| Crystal | Space group | Case | Functional | Result | measured |
|---|---|---|---|---|---|
| Ca2HgCdSe4 | I-42m | - | r2SCAN+rVV10 | D_calc 4.64 g/cc; E_hull (compound itself excluded from the hull) 217 meV per atom; atomisation energy per atom 3.35 eV/atom | - |
| Ba3Ti3O8 | Cmcm | - | r2SCAN meta-GGA | magnetic moment 0.1 Bohr magnetons per atom | - |
| ScCuSi | Pnma | (101) slab | r2SCAN meta-GGA | specific surface energy 1.5 J/m2 | - |
| antiperovskite Nd3InC | - | - | r2SCAN meta-GGA | cell volume per atom 27 Å³/atom | volume 26.01 Å³/atom (diffraction) |